Crystal, Space group, System, Functional, Remark, Result, experiment
monoclinic Ni3RuGe4, #6, +1.2% uniaxial strain along [001], GGA-PBEsol, -, electronic DOS in a window of about ±0.2 eV centered on the Fermi energy 0.285 states/eV per atom; energy relative to the unstrained structure 0.915 meV/atom; uniaxial normal stress (compression negative) 1.949 GPa, -
ZrTaSi2, P4/mmm, -, r²SCAN, -, mass density 7.520 g cm⁻³; mean NN distance 2.617 angstrom; cell parameter a 3.722 angstrom; unit cell dimension c 5.235 angstrom; average Zr-site bond length (6 nearest neighbors) 2.627 angstrom, -
monoclinic Zn2CdMgO4, #8, -, MACE-MPA-0 (machine-learned potential), without LO-TO splitting, highest Γ-point phonon frequency 508 cm-1, -
trigonal Ga3InSeS3, #156, -, optB88-vdW, -, computed E_g 0.81 eV, -
GeBiSbTe4, -, "free-standing 2D crystal, +3% uniaxial strain along a shortest lattice vector, other dimensions held", HSE06@PBE, -, computed E_g 0.58 eV, -
trigonal Cd3SeTe2, #156, -, PET-OMAD-S (machine-learned potential), -, ΔE_f -0.43 eV atom⁻¹, -
cubic NbHfLaKO6, #216, at 3 GPa, GGA-PBEsol, -, cell volume per atom 13.1 Å^3/atom, -
rhombohedral GaInS3, #161, "+3% biaxial strain in the (0001) plane, other dimensions held", r²SCAN, -, mean NN distance 2.430 angstrom; shortest Ga–X distance (X in the first shell) 2.381 angstrom; d_max from Ga to its first coordination shell 2.781 angstrom, -
hexagonal TiNbS4, #187, +1.12% shear strain between [11-20] and [1-100], LDA, -, electronic DOS in a window of about ±0.2 eV centered on the Fermi energy 0.535 states/eV per atom; energy relative to the unstrained structure 0.444 meV/atom; shear stress σ_s 0.698 GPa, -
skutterudite CoAs3, Im-3, -, WC, -, computed E_g 0.00 eV, "band gap = 0.25 eV (skutterudite, approximate)"
monoclinic AlRbPBr, #9, -, vdW-DF-C09, doubtful, m_e* 0.29 m₀, -
trigonal V5HfCN5, #156, -, PW91, -, electronic DOS in a window of about ±0.4 eV centered on the Fermi energy 0.670 states/eV per atom, -
trigonal Al3GaN4, #156, on the lattice of InAl3N4, GGA-PBE, -, computed smallest valence-to-conduction band gap at the same k-point 2.519 eV, "Al3GaN4 (alloy, P63mc): band gap = 5.2 eV (film, doped, 295 K, photoluminescence)"
anatase-type SnO2, -, -2% uniaxial strain along [110], GW (G0W0 from PBE), -, computed smallest valence-to-conduction band gap at the same k-point 3.447 eV, SnO2 (P42/mnm): band gap = 3.7 eV (n-type)
FePtPdNi, Pmmm, +1% uniaxial strain along [001], GGA-PBE, -, cell volume per atom 13.7 Å^3/atom, -
cubic ReScSr2O6, #225, +0.75% biaxial strain in the (001) plane, SevenNet-l3i5 (machine-learned potential), -, energy relative to the unstrained structure 1.376 meV/atom; direction-averaged in-plane stress σ_ip (positive for tension) 2.188 GPa, -
MnP-type PtGe, #62, -, GGA-PBEsol, -, cell volume per atom 16.2 Å^3/atom, volume = 16.08 Å³/atom (diffraction)
cubic AgPdAu2, #216, -, EAM (force field), -, min. optical phonon freq. at Γ (imag. as negative) 97.99 cm-1, -
orthorhombic Ag3Pt, #65, -, r²SCAN, -, computed E_g 0.00 eV, -
hexagonal MnNbSi, #189, -, GGA-PBE, -, net spin moment 0.21 Bohr magnetons per atom, -
monoclinic Al2In2As2SbP, #6, -, PW91, -, computed smallest valence-to-conduction band gap at the same k-point 0.291 eV, -
orthorhombic Nb3TaN4, #65, -, PET-MAD-S 1.6 (machine-learned potential), -, min. optical phonon freq. at Γ (imag. as negative) -311.3 cm-1, -
orthorhombic SiO2, #20, -, rSCAN, -, computed smallest valence-to-conduction band gap at the same k-point 6.343 eV, "SiO2 (P42/mnm): optical gap = 8.75 eV (single crystal, 290 K, optical absorption threshold)"
SnSiO4, C2221, +2% biaxial strain in the (001) plane, GGA-PBEsol, -, cell parameter a 7.330 angstrom; length of lattice vector b 7.356 angstrom; unit cell dimension c 7.424 angstrom; mass density 3.497 g cm⁻³; mean NN distance 1.692 angstrom; shortest O–X distance (X in the first shell) 1.643 angstrom, -
orthorhombic Al6TaTi, #65, "+3% biaxial strain in the (010) plane, other dimensions held", r²SCAN, -, electronic DOS in a window of about ±0.2 eV centered on the Fermi energy 0.317 states/eV per atom; direction-averaged in-plane stress σ_ip (positive for tension) 8.737 GPa, -
orthorhombic WTa, #65, -, GGA-PBE, -, isotropic aggregate V_S 2.026 km/s; Debye characteristic temperature from elastic data 264.1 K, -
rhombohedral InMn6O8, #166, -, PBE+U, -, net spin moment 1.80 Bohr magnetons per atom, -
cubic Pb2ScAsS6, #225, -, PET-OMAD-S (machine-learned potential), -, ΔE_f -0.39 eV atom⁻¹, -
orthorhombic NbTaTi2B8, #47, +1.5% biaxial strain in the (100) plane, GGA-PBEsol, -, electronic DOS in a window of about ±0.4 eV centered on the Fermi energy 0.259 states/eV per atom; energy relative to the unstrained structure 7.723 meV/atom; direction-averaged in-plane stress σ_ip (positive for tension) 9.400 GPa, -
Al2CoO4 spinel, -, -, optB88-vdW, not the ground state, highest spin magnetic moment among all atomic sites 2.557 Bohr magnetons, "ordered moment = 1.9 μB (spinel, for Co, 3 K, neutron powder diffraction)"
Ge, P43212, +2.4% uniaxial strain along [110], CHGNet 0.3.0 (machine-learned potential), doubtful: it relaxed to a cell whose proportions differ from the given one's by over 8%; without LO-TO splitting, highest Γ-point phonon frequency 167 cm-1, "unstrained Ge (diamond, Fd-3m): highest zone-centre phonon = 300.7 cm⁻¹ (single crystal, 298 K, Raman scattering)"
ScGaN2, P4/mmm, -, MACE-MPA-0 (machine-learned potential), -, second-order elastic constant C44 120.2 GPa, -